At the DFT (PBE) level, IrLi (Pm3̄m) shows an E_form of 0.17 eV/atom.
Experimentally, VCl2 (P-3m1) has a formation enthalpy of -107 kcal/mol (298 K). According to r2SCAN+rVV10, VCl₂ (vanadium dichloride) (P3̄1c) has an E_form of -1.73 eV/atom.
According to r2SCAN meta-GGA, MgMnSe₄Sn (Imma) has an E_form of -0.85 eV/atom.
According to r2SCAN meta-GGA, CsRh4Zn2Si2 (P4/mmm) has an E_form of -0.45 eV/atom.
According to r2SCAN meta-GGA, NaSr2Zn2N3 (I4/mmm) has an E_form of -0.16 eV/atom.
According to r2SCAN+U+rVV10, Be₂CrF₆ (P2₁/c) has an E_form of -3.19 eV/atom.
At the DFT (PBE) level, GeK₃LiO₄ (C2) shows an E_form of -1.74 eV/atom.
At the r2SCAN meta-GGA level, FeMg₃S₄ (Pm3̄m) shows an E_form of -1.31 eV/atom.
According to r2SCAN+rVV10, BaP₃Rh₃ (Fmmm) has an E_form of -0.98 eV/atom.
According to r2SCAN meta-GGA, Ag₃AuP₆ (P1̄) has an E_form of -0.08 eV/atom.
According to r2SCAN meta-GGA, ordered Ta₀.₅Nb₁.₅O₃ (R3̄) has an E_form of -2.64 eV/atom.
According to r2SCAN meta-GGA, Al₂B₂CaO₇ (R3̄c) has an E_form of -3.07 eV/atom.
According to HSE06 hybrid DFT, trirutile Cr₂O₆W has an E_form of -2.25 eV/atom.
According to DFT (PBE), B₂Mo₅Pt (I4/mcm) has an E_form of -0.25 eV/atom.
At the r2SCAN+rVV10 level, Mg4HgS5 (P-3m1) shows an E_form of -1.35 eV/atom.
At the r2SCAN+U+rVV10 level, Cl₄FeRb₂ (Fmmm) shows an E_form of -1.84 eV/atom.
At the r2SCAN meta-GGA level, Mn2VO4 (P-1) shows an E_form of -2.28 eV/atom.
At the r2SCAN+U level, Mn₃O₂₀Pd₇ (P2/m) shows an E_form of -0.90 eV/atom.
According to r2SCAN meta-GGA, La2MoO6 (C2/c) has an E_form of -2.97 eV/atom.
According to r2SCAN meta-GGA, Be₂Cd₃Li₅P₅ (C2) has an E_form of -0.55 eV/atom.
According to r2SCAN meta-GGA, NiPd (Fd3̄m) has an E_form of 0.07 eV/atom.
According to r2SCAN meta-GGA, AlIrS3 (R3c) has an E_form of -0.84 eV/atom.
In the lab, GaLi2 (Cmcm) shows a formation enthalpy of -73.8 kJ/mol (by direct reaction calorimetry). At the r2SCAN meta-GGA level, GaLi₂ (Cmcm) shows an E_form of -0.32 eV/atom.
According to r2SCAN+U, Fe₃NiO₆ (Cm) has an E_form of -1.43 eV/atom.